Calculated properties

PBEsol+U gives Zn₄CdSe₄Te (space group R3m, no. 160) (under 2 GPa) an average volume per atom of 23.4 Å3/atom.
LDA predicts that Sr2ZnO2Br2 (space group C2/m) (-0.5% biaxial strain in the (100) plane) has an average volume per atom of 20.2 Å3/atom.
vdW-DF3-opt1 gives YNiB2 (space group Amm2) an average volume per atom of 13.3 Å3/atom.
LDA gives Cu2CdGeTe4 (space group I-42m) an average volume per atom of 27.1 Å3/atom.
HISS gives Sc₅YC₄ (space group C2/m, no. 12) an average volume per atom of 17.6 Å3/atom.
LDA predicts that Al₂B₃N₅ (space group R3m, no. 160) has an average volume per atom of 7.5 Å3/atom.
rev-vdW-DF2 predicts that scheelite-type LuVO4 (space group I41/a) (at 20 GPa) has an average volume per atom of 10.3 Å3/atom. In experiments on LuVO4 (I41/amd) at ambient pressure, the volume is 12.80 Å³/atom (298 K, diffraction).
PBEsol predicts that Al5P4As (space group I-4m2) (-3.6% uniaxial strain along [100]) has an average volume per atom of 20.6 Å3/atom.
r2SCAN predicts that Pt₃Rh (space group I4/mmm, no. 139) has an average volume per atom of 14.9 Å3/atom.
PBEsol gives KRb₂CsH₄ (space group P4/mmm, no. 123) (ε_biax = -1.5% in the (001) plane) an average volume per atom of 25.9 Å3/atom.
vdW-DF3-opt1 predicts that TaHf2S2Se4 (space group P3m1) has an average volume per atom of 22.4 Å3/atom.
LDA gives Al₃AuZr₃Si₂ (space group P6̄2m, no. 189) an average volume per atom of 16.8 Å3/atom.